First-principles data

Task: estimate the GFN1-xTB (tight binding) result for SiGe7 [I-42m].
Answer: average volume per atom 24.0 A^3/atom

Task: estimate the WC result for 2H delafossite copper aluminum dioxide (-3.6% (11-20) biaxial strain).
Answer: average volume per atom 9.5 A^3/atom
When unstrained CuAlO2 (P63/mmc) is measured, the volume is 9.99 Å³/atom (diffraction).